r2SCAN meta-GGA run on zircon (ZrSiO4) finished: C44 = 110.3 GPa, Poisson's ratio νH in the Hill approximation = 0.296, longitudinal sound speed in the polycrystalline material = 8.948 km/s, polycrystalline shear wave velocity = 4.815 km/s, θD from elastic constants = 720.5 K; vs experiment: C44 113.6 GPa (ultrasonic pulse superposition and phase comparison), Poisson's ratio 0.25 (zircon, 298 K), longitudinal speed of sound 8.935 km/s (zircon, single crystal, 298 K, Hill average from single-crystal elastic constants, ultrasonic pulse), transverse speed of sound 4.828 km/s (zircon, single crystal, 298 K, Hill average from single-crystal elastic constants, ultrasonic pulse), Debye temperature 725 K (zircon, derived from elastic constants)
HSE06 hybrid DFT run on hexagonal LaY2In6 in No. 191 finished: average DOS within approximately ±0.4 eV of the Fermi level = 0.370 states/eV per atom
r2SCAN+SOC run on tetragonal BaCa2Au2 in No. 139, (100) face, 4.8 Å thick film (remark: doubtful) finished: average DOS within approximately ±0.2 eV of the Fermi level = 0.835 states/eV per atom
HSE06 hybrid DFT run on CaNi4Sn6 in I-42m, (100) surface, 10.1 Å film finished: calculated E_gap = 0.00 eV
WC run on tetragonal Ca2Ir2In in No. 127 finished: average DOS within approximately ±0.2 eV of the Fermi level = 0.304 states/eV per atom
HSE06 hybrid DFT run on tetragonal AgCuIn4 in No. 123 finished: calculated E_gap = 0.00 eV
HSE06 hybrid DFT run on monoclinic NaHClBr in No. 8, (010) face, 8.8 Å thick film finished: surface energy γ = 0.12 J m⁻²
HSE06 hybrid DFT run on monoclinic Au4Cu2Zn3 in No. 12, (001) face, 17.7 Å thick film (remark: doubtful: it includes the strain energy of another functional's geometry) finished: surface energy γ = 0.86 J m⁻²
DFT-LDA run on tetragonal TiTe4 in No. 124, (110) face, 18.2 Å thick film finished: vacuum work function = 4.68 eV
DFT-LDA run on beta1-Cu3Al in No. 225 finished: average DOS within approximately ±0.4 eV of the Fermi level = 0.262 states/eV per atom
MS-PBEl run on Mg3S2Se in Immm, (100) surface, 9.3 Å film finished: electron affinity = 3.20 eV
Stillinger-Weber (force field) run on trigonal CdZn2Se3 in No. 157, (10-10) face, 12.2 Å thick film finished: surface energy γ = 0.86 J m⁻²
MS1 run on orthorhombic TiMnO4 in No. 66, neutral Ti on the Mn site (Ti_Mn), simulation box of 36 atoms finished: net spin magnetization integrated over the cell = 15 Bohr magnetons, max. atomic spin moment ms = 2.695 Bohr magnetons
r2SCAN meta-GGA run on monoclinic PbSn4Se5 in No. 12, neutral Pb on the Se site (Pb_Se) (next to 2 Pb and 4 Sn), simulation box of 30 atoms finished: average displacement of first-nearest-neighbor atoms away from the defect site = 0.032 Å, largest host-atom relaxation distance = 0.258 Å
DFT (PBEsol) run on NbRu5 in Cmmm, (100) surface, 7.6 Å film finished: vacuum work function = 4.69 eV
optB88-vdW run on rhombohedral SrLaAsSe in No. 160, P dopant on a Se site (P_Se), 1 out of 7 (remark: doubtful: it includes the strain energy of another functional's geometry) finished: substitution energy = 2.32 eV
r2SCAN+rVV10 run on rhombohedral MgNi3F8 in No. 166 (remark: doubtful) finished: CBM effective mass = 4.93 m₀
vdW-DF3-opt1 run on monoclinic CsSnSb in No. 12, (110) face, 8.4 Å thick film finished: calculated E_gap = 0.41 eV
optPBE-vdW run on CaAg6Al6 in C2/m, neutral Ca-on-Ag antisite (site 1 of 3), 26-atom cell finished: average DOS within approximately ±0.4 eV of the Fermi level = 0.279 states/eV per atom
r2SCAN+rVV10 run on MnCr2O8 in P-3, sheet, 2 layers finished: CBM effective mass = 2.29 m₀
DFT (PBEsol) run on tetragonal TiCuAl4 in No. 139 finished: lattice constant a = 6.319 Å, length of lattice vector c = 5.478 Å
r2SCAN meta-GGA run on tetragonal Ti3Pt2Ga in No. 123, neutral Pt vacancy (V_Pt), simulation box of 24 atoms finished: average displacement of first-nearest-neighbor atoms away from the defect site = -0.005 Å, largest host-atom relaxation distance = 0.124 Å
r2SCAN meta-GGA run on hexagonal HfZrN2 in No. 187, C dopant on a N site (C_N), 5.56% C-doped finished: average DOS within approximately ±0.4 eV of the Fermi level = 0.244 states/eV per atom
rVV10 run on monoclinic HfTaTi2Se8 in No. 8 finished: average volume per atom = 23.5 A^3/atom
DFT (PBEsol) run on tetragonal Co5GeSi4 in No. 83, (101) face, 9.7 Å thick film finished: surface energy γ = 1.67 J m⁻²
DFT (PBEsol) run on SnSO in P213 finished: median energy of optical transitions = 3.634 eV, energy of mixing ΔE_mix (reference states: SnO2 and SnS2, both in space group Pa-3) = 65.71 meV per atom
optB88-vdW run on HfPt4S4Se6 in Cm finished: calculated smallest direct gap = 0.734 eV
r2SCAN meta-GGA run on trigonal Cd2TeSe in No. 156 finished: CBM effective mass = 0.09 m₀
r2SCAN meta-GGA run on cubic TaSn in No. 198, (001) face, 13.5 Å thick film finished: calculated E_gap = 0.00 eV
PET-MAD-S 1.6 (machine-learned potential) run on MgAu7Al2 in I4/mmm, (110) surface, 4.3 Å film finished: surface energy γ = 0.79 J m⁻²
r2SCAN0 run on rhombohedral Y3RuO6 in No. 148, neutral Cu interstitial defect (Cu_i), simulation box of 40 atoms finished: net spin magnetization integrated over the cell = 3 Bohr magnetons, max. atomic spin moment ms = 1.708 Bohr magnetons
SG4 run on trigonal HfNbCSn in No. 164, (11-20) face, 8.2 Å thick film finished: vacuum work function = 3.68 eV